Simulation summary

AM05 run on CdMnZnSe3 (Imm2) (remark: not the ground state) finished: largest on-site spin moment = 4.141 Bohr magnetons
DFT-PBE run on GaLiTe2 (R3m) finished: minimum optical phonon frequency ω_min at the Γ point (imaginary modes negative) = 37.55 cm⁻¹
DFT (r2SCAN) run on LaPd2Sn (P4/mmm) finished: elastic stiffness c33 = 103.2 GPa, elastic stiffness c44 = 7.98 GPa, Poisson's ratio νH in the Hill approximation = 0.413, longitudinal wave velocity of the polycrystalline aggregate = 3.557 km/s, polycrystalline shear wave velocity = 1.368 km/s, Debye temperature ΘD from the average sound velocity = 166.2 K
DFT-PBE run on AlCo2W (Fm-3m), in the ferromagnetic phase finished: net magnetic moment μ = 0.51 μB/atom
DFT (LDA) run on cubic BiRb3 finished: average volume per atom = 40.9 A^3/atom
PBE+U run on CrGaO6Sr3 (R-3c) finished: largest on-site spin moment = 2.900 Bohr magnetons
PBE+D3(BJ) run on C2GeSi (P-6m2), -0.5% strain applied along the [0001] axis finished: average electron effective mass = 0.39 mₑ
DFT (r2SCAN) run on MoAl3 (I4/mmm) finished: electronic DOS in a window of about ±0.2 eV centered on the Fermi energy = 0.665 states/eV per atom, avg. Fermi velocity vF = 3.654 10⁵ m/s
PET-OMat-S (machine-learned potential) run on In5BP6 (Cm) finished: bulk modulus B0 = 67 GPa
DFT-PBE run on HfO6SnSr2 (P4/mmm) finished: average volume per atom = 14.2 A^3/atom
DFT (r2SCAN) run on S3Se3Sn2Ti (P3m1), (0001)-plane biaxial strain: -1.5% finished: calculated energy band gap = 0.30 eV
DFT-PBE run on Fe3O10P2 (C2/m) finished: electronic DOS in a window of about ±0.4 eV centered on the Fermi energy = 0.324 states/eV per atom, spin polarization around the Fermi energy = -30.16 %, largest on-site spin moment = 3.861 Bohr magnetons
DFT-PBE run on Y3Sc4N7 (R-3m), R-3m order with 14% unlike pairs (remark: doubtful: it includes the strain energy of another functional's geometry) finished: E_f = -1.78 eV atom⁻¹
DFT-PBE run on α-quartz GeO2 (P3221), +1.5% uniaxial strain along [1-100] finished: average volume per atom = 14.6 A^3/atom [experiment: unstrained GeO2 (P3221): volume 13.53 Å³/atom (diffraction)]
DFT (LDA) run on rutile O2Sn finished: average volume per atom = 11.9 A^3/atom [experiment: volume 11.91 Å³/atom (diffraction)]
DFT-PBE run on Se2Ti (P-3m1), fixed HfSe2 cell (remark: doubtful) finished: electronic DOS in a window of about ±0.2 eV centered on the Fermi energy = 0.245 states/eV per atom
DFT-PBE run on D023 Al3Hf (I4/mmm) finished: electronic DOS in a window of about ±0.2 eV centered on the Fermi energy = 0.283 states/eV per atom
DFT-PBEsol run on Pd4S5Se3 (R3), (10-10)-plane biaxial strain: +1% (remark: doubtful: the average over energy may be far from the value at the Fermi level itself, and can even change the other way) finished: electronic DOS in a window of about ±0.4 eV centered on the Fermi energy = 0.578 states/eV per atom
PET-OMAD-S (machine-learned potential) run on AlB5N3Sb3 (Pm) finished: E_f = 0.16 eV atom⁻¹
r²SCAN+rVV10 run on H2MnO2 (C2/m) finished: net magnetic moment μ = 0.00 μB/atom
MACE-MPA-0 (machine-learned potential) run on CsCl-type ClRb, (110)-plane biaxial strain: +2.4% finished: average volume per atom = 32.7 A^3/atom [experiment: unstrained ClRb (Fm-3m): volume 35.60 Å³/atom (diffraction)]
DFT-PBE run on matlockite-type FISr finished: calculated minimum direct band gap = 4.338 eV
DFT-PBEsol run on BiIn7 (P-6m2) finished: E_f = 0.02 eV atom⁻¹
DFT (r2SCAN) run on AlGaNi6 (P4/mmm), under an applied pressure of 1.5 GPa finished: calculated energy band gap = 0.00 eV
DFT-PBEsol run on γ′-AlCu3, (001)-plane biaxial strain: -1% finished: average volume per atom = 11.9 A^3/atom
PBE+U run on F2NiO6V3 (Amm2) finished: average volume per atom = 10.9 A^3/atom
DFT-PBE run on AsFeSb (Pmn2_1), (001)-plane biaxial strain: -1% finished: strain energy Es = 3.348 meV per atom, half-trace of the in-plane stress tensor (compression negative) = -3.021 GPa
DFT-PBE run on Al2LiNi (Fm-3m), under an applied pressure of 8 GPa finished: a = 5.758 Å, crystallographic density Dx = 4.162 g/cm³, mean distance to the closest neighbouring atom = 2.493 Å, distance from nickel to the closest atom in its first coordination shell = 2.493 Å, maximum distance from Ni to its first-shell neighbors = 2.493 Å, relative volume change = -6.479 %
PBE+D3(BJ) run on Al2SSe (P3m1), (0001)-plane biaxial strain: +1.6% finished: a = 3.695 Å, unit-cell parameter c = 15.84 Å, crystallographic density Dx = 2.926 g/cm³, mean distance to the closest neighbouring atom = 2.398 Å, distance from selenium to the closest atom in its first coordination shell = 2.442 Å, maximum distance from Se to its first-shell neighbors = 2.443 Å
optB86b-vdW run on rhombohedral graphite (C) (R-3m), started as R-3m (form 2) finished: E − E(P63/mmc) = 0.15 meV per atom
DFT (r2SCAN) run on Si4TaTi3 (Pmmm), (001) biaxial strain, ε∥ = +1.6%, ε⊥ = 0 finished: electronic DOS in a window of about ±0.2 eV centered on the Fermi energy = 0.577 states/eV per atom, strain energy Es = 6.298 meV per atom, half-trace of the in-plane stress tensor (compression negative) = 4.467 GPa
r²SCAN+D3(BJ) run on BiIr2NbS8 (Pmn21), +2% biaxial strain in the (001) plane, other dimensions held finished: strain energy Es = 10.79 meV per atom, half-trace of the in-plane stress tensor (compression negative) = 4.028 GPa